DFT results

compound & symmetry & system & theory & remark & result & measured \\
\hline
Mo3WS4Se4 & #156 & - & PBE0@PBE & - & theoretical largest gap near E_F 1.573 eV; theoretical electronic gap between occupied and empty levels 1.573 eV & - \\
MoP2 & C2/m & (100) surface, 7.4 Å film & DFT (PBE) & - & density of states N(E) averaged over approximately E_F ± 0.2 eV 0.452 states/eV per atom & - \\
SiV2MoO10 & #81 & - & PBE+D3(BJ) & - & volume per atom 12.5 A^3/atom & - \\
W2S2SeTe & #156 & Nb-on-W substitution (Nb_W) (next to 3 S and 3 Te), 1 out of 8 & r²SCAN+rVV10 & doubtful: it includes the strain energy of another functional's geometry & substitutional energy -1.11 eV & - \\
hafnium tantalum silicide HfTa2Si6 & - & slab model of the (001) surface, ~13 Å slab cut parallel to {0001} of the hexagonal parent structure, with Pt occupying the outermost Si sites & DFT (PBEsol) & - & nearest-neighbor distance averaged over all atoms 2.601 Å; thickness t measured between outermost atomic centres 11.29 Å; substituent–host NN distance in the slab 2.651 Å & - \\
SnHfSi2O8 & #119 & - & HSE06 hybrid DFT & doubtful: it includes the strain energy of another functional's geometry & E_mix (ref. HfSiO4 and SnSiO4, both I41/amd) -2.961 meV per atom & - \\
Mg2Ag5 intermetallic & #12 & - & MACE-MPA-0 (machine-learned potential) & - & lowest ω_opt(Γ) (< 0 if imaginary) 66.91 cm^-1 & - \\
21R-SiC & R3m & - & DFT-LDA & - & theoretical largest gap near E_F 1.816 eV; theoretical electronic gap between occupied and empty levels 1.816 eV & band gap = 2.86 eV (21R, 4.2 K, indirect, exciton gap (exciton binding energy not added)) \\
Nb2S3Se & P3m1 & - & r²SCAN+D3(BJ) & doubtful & density of states N(E) averaged over approximately E_F ± 0.4 eV 0.669 states/eV per atom & - \\
ZnO (zinc monoxide) & #223 & - & r2SCAN meta-GGA & - & theoretical band gap 1.35 eV & ZnO (phase not stated): band gap = 3.37 eV (bulk literature value) \\
TaMn2Al intermetallic & #225 & - & DFT (PBE) & - & theoretical band gap 0.00 eV & - \\
B2 AlIr & - & - & DFT (PBEsol) & doubtful & density of states N(E) averaged over approximately E_F ± 0.4 eV 0.251 states/eV per atom & - \\
Al4BSb5 & #44 & - & PBE0@PBE & - & theoretical band gap 1.72 eV & - \\
FePd (iron palladium) & #166 & - & DFT (PBE) & - & unit-cell parameter a 2.722 Å; lattice parameter c 13.04 Å; mass per unit volume 9.662 g/cc; nearest-neighbor distance averaged over all atoms 2.682 Å; shortest interatomic distance 2.682 Å & - \\
SiTe2 & - & neutral Te vacancy in a sheet, 36-atom cell & DFT (PBE) & doubtful & density of states N(E) averaged over approximately E_F ± 0.4 eV 0.410 states/eV per atom & - \\
ordered W0.5Mo0.5N & #194 & - & DFT (PBEsol) & - & unit-cell parameter a 2.829 Å; lattice parameter c 11.41 Å & - \\
C15 ZrV2 & Fd-3m & Ta substituting for V, 1 in 16 & DFT (PBE) & - & substitutional energy 0.03 eV & - \\
lithium tantalum niobium oxide Li2TaNbO6 & #146 & Ti-on-Nb substitution (Ti_Nb), 1 out of 4 & RPBE & - & net μ_spin per cell 1 Bohr magnetons; largest on-site spin moment 0.113 Bohr magnetons & - \\
In2TeS & Pmn21 & (100) surface, 4.2 Å film & RPBE & doubtful: it includes the strain energy of another functional's geometry & surface energy γ -0.10 J/m^2 & - \\
MnSe & - & (001) film, about 8 Å thick, with Zn for the outermost Mn & DFT-LDA & - & total magnetic moment per atom 0.69 μ_B/atom & - \\
hexagonal gallium monosulfide & - & two-dimensional crystal, 1-layer & DFT-LDA & - & VBM depth below vacuum 6.49 eV & GaS (P63/mmc): ionisation energy = 6.5 eV (ultraviolet photoemission in ultrahigh vacuum) \\
PtPdSi & P-62m & - & DFT (PBEsol) & without LO-TO splitting & highest-frequency Γ mode without LO–TO splitting 387 cm^-1 & - \\
6H-ZnS & P63mc & (10-10) surface, 7.7 Å film & DFT (PBEsol) & - & theoretical band gap 0.97 eV & bulk ZnS (6H, P63mc): band gap = 3.84 eV \\
platinum tin sulfide PtSnS & #198 & N-on-S substitution (N_S), 1 out of 8 & DFT (PBEsol) & - & substitutional energy 3.35 eV & - \\
ZnGeN2 & R3m & neutral Ge vacancy, under -0.8% of biaxial strain in the (0001) plane (on the ordered crystal's own axes), 28-atom cell, from the pure elements & DFT (PBE) & doubtful: it includes the strain energy of another functional's geometry & formation energy E_f 4.14 eV & - \\
manganese cobalt boride Mn2Co21B6 & #225 & Pt-on-Co substitution (Pt_Co) (12-fold site), 1 out of 21 & DFT (PBEsol) & - & density of states N(E) averaged over approximately E_F ± 0.4 eV 1.157 states/eV per atom; spin polarization ratio near the Fermi energy -19.72 %; net μ_spin per cell 23.88 Bohr magnetons; largest on-site spin moment 2.558 Bohr magnetons & - \\
Sn3Si5 & P3m1 & Mg substituting for Si (site 3 of 5), 1 in 20 & DFT-LDA & - & density of states N(E) averaged over approximately E_F ± 0.4 eV 0.137 states/eV per atom & - \\
ordered Hf0.5Ti0.5N & #123 & (110) facet, 6.6 Å thin film & DFT (PBEsol) & - & work function Φ 2.50 eV & - \\
CdZn2Mg3S3Se3 & #157 & - & DFT (PBEsol) & - & longitudinal sound speed in the polycrystalline material 4.697 km s⁻¹; transverse sound velocity v_t of the polycrystalline aggregate 2.242 km s⁻¹; θ_D from elastic constants 262.4 K & - \\
Ni2Cu5 & C2/m & (100) surface, 4.1 Å film & r2SCAN meta-GGA & - & surface energy γ 2.01 J/m^2 & - \\
titanium mercury lead carbide Ti4HgPbC2 & #187 & neutral Ti-site vacancy (V_Ti) (site 2 of 2), 32-atom supercell, referenced to the pure elements & r2SCAN meta-GGA & - & formation energy E_f 4.50 eV & - \\
ordered Ta0.25Nb0.75N & #187 & Hf-on-Nb substitution (Hf_Nb) (site 2 of 2), 1 out of 12 & SCAN & doubtful & density of states N(E) averaged over approximately E_F ± 0.4 eV 0.162 states/eV per atom & - \\